Computed values

PBE0 gives ScGaO$_{3}$ (space group Pm$\bar{3}$m, cubic) a calculated E$_{gap}$ of 3.45 eV.
HSE06@PBE gives rocksalt table salt (space group Fm$\bar{3}$m, cubic) a calculated E$_{gap}$ of 6.49 eV. When it is measured, the band gap is 8.9 eV.
DFT-PBE predicts that a 2D slab of FeCoO$_{4}$ (+2% in-plane biaxial strain) has a calculated E$_{gap}$ of 0.00 eV.
PBE+D3(BJ) predicts that β-indium monoselenide ((0001) in-plane biaxial strain of +1.6%, no out-of-plane cell relaxation) (remark: doubtful: the gap is so narrow that the bands may be crossed or inverted) has a calculated E$_{gap}$ of 0.13 eV. In the lab, InSe (P63/mmc) shows a band gap of 1.34 eV (as the energy of the lowest free exciton, at 17 K, by optical absorption, on a single crystal).
PW91 gives BaCu$_{3}$Ga$_{4}$ (space group P4/mmm, tetragonal) a calculated E$_{gap}$ of 0.00 eV.
DFT-PBE gives ScGaN$_{2}$ (space group R$\bar{3}$m, rhombohedral) ((0001) in-plane biaxial strain of +1%, no out-of-plane cell relaxation) a calculated E$_{gap}$ of 1.46 eV.
LAK predicts that a 2D slab of HfZrTiSe$_{6}$ (-0.75% in-plane biaxial strain) has a calculated E$_{gap}$ of 0.69 eV.
HSE03 gives cubic perovskite PbVO$_{3}$ (magnetic ordering: ferromagnetic) a calculated E$_{gap}$ of 0.00 eV.
PW91 gives Li2ScTaIr4 (space group R-3m, rhombohedral) a calculated E$_{gap}$ of 0.00 eV.
GW (G0W0@PBEsol) gives Bi$_{2}$Te$_{2}$Se (space group R3m, rhombohedral) (uniaxially strained by +1.6% along [1$\bar{1}$00]) a calculated E$_{gap}$ of 0.56 eV. In the lab, unstrained Bi2Te2Se (R-3m) shows a band gap of 0.3 eV.
DFT-PBEsol gives fluorite-type terbium dihydride (remark: not the ground state) a calculated E$_{gap}$ of 0.00 eV.
DFT-PBE predicts that Sn$_{3}$SeTe$_{2}$ (space group P$\bar{3}$m1, trigonal) (same cell size and shape as Pb$_{3}$SeTe$_{2}$) has a calculated E$_{gap}$ of 0.00 eV.
DFT-PBE gives infinite-layer SrFeO$_{2}$ (↑↓↑↓ spin stacking of (110) planes) a calculated E$_{gap}$ of 0.00 eV.
r2SCAN+D3(BJ) predicts that GeSiO$_{4}$ (space group Cmmm, orthorhombic) has a calculated E$_{gap}$ of 4.16 eV.
DFT-r2SCAN gives HfWO$_{5}$ (space group I4mm, tetragonal) a calculated E$_{gap}$ of 1.86 eV.
DFT-r2SCAN gives In$_{4}$SbAlN$_{6}$ (space group P3m1, trigonal) (same cell size and shape as In$_{4}$GaAlN$_{6}$) a calculated E$_{gap}$ of 0.00 eV.
DFT-PBEsol gives Cd$_{2}$SnGeO$_{6}$ (space group R3, rhombohedral) a calculated E$_{gap}$ of 0.52 eV.
DFT-r2SCAN predicts that α-sodium aluminum hydride (under biaxial strain of -3% in the (001) plane) has a calculated E$_{gap}$ of 5.12 eV.
r2SCAN0 gives CuFeC$_{2}$O$_{6}$ (space group R$\bar{3}$, rhombohedral) a calculated E$_{gap}$ of 1.54 eV.
TPSS predicts that AgSbTi$_{2}$O$_{6}$ (space group R3, rhombohedral) has a calculated E$_{gap}$ of 2.26 eV.
r2SCAN+D3(BJ) gives arsenic sulfoiodide (AsSI) (space group Pnma, orthorhombic) (under biaxial strain of +2% in the (001) plane) a calculated E$_{gap}$ of 1.57 eV.
DFT-r2SCAN gives KTO (KTaO$_{3}$) (space group R3m, rhombohedral) a calculated E$_{gap}$ of 2.58 eV. Experiment gives KTaO3 (perovskite, Pm-3m) a band gap of 3.6 eV.
PBE0@PBE gives zincblende gallium(III) nitride (space group F$\bar{4}$3m, cubic) (uniaxially strained by +1% along [111]) a calculated E$_{gap}$ of 3.58 eV. Measurements on unstrained GaN (zincblende, F-43m) find a band gap of 3.3 eV (0 K, direct).
PBE+D3(BJ) predicts that WMoS$_{3}$Se (space group P3m1, trigonal) has a calculated E$_{gap}$ of 0.70 eV.
HSE06@PBE predicts that KAuC$_{2}$N$_{2}$ (space group R$\bar{3}$, rhombohedral) has a calculated E$_{gap}$ of 3.34 eV.
DFT-HSE06 gives ReSe8W3 (space group P-6m2) (+1.6% axial strain in the [11-20] direction) a calculated E$_{gap}$ of 0.00 eV.
DFT-r2SCAN predicts that GeSi$_{3}$O$_{8}$ (space group C2, monoclinic) (under biaxial strain of +1.6% in the (001) plane) has a calculated E$_{gap}$ of 5.49 eV.
HSE06@PBE predicts that MgZnSSe (space group P3m1) has a calculated E$_{gap}$ of 3.06 eV.
DFT (LDA) gives SiGe (space group P3m1, trigonal) a calculated E$_{gap}$ of 0.41 eV. Measurements on Si0.5Ge0.5 (alloy, amorphous) find an optical gap of 1.43 eV (film, hydrogenated a-Si,Ge:H, about 50 at.% Ge, magnetron sputtered, Tauc plot).
DFT-PBE predicts that InGa2Bi3 (space group I-4m2) (+3% biaxial strain in the (001) plane, other dimensions held) has a calculated E$_{gap}$ of 0.00 eV.
DFT (LDA) gives CuAuSb (space group P4/nmm, tetragonal) a calculated E$_{gap}$ of 0.00 eV.
DFT-PBE gives LuScTa$_{2}$O$_{8}$ (space group Cm, monoclinic) (uniaxially strained by -3% along [100]) a calculated E$_{gap}$ of 3.53 eV.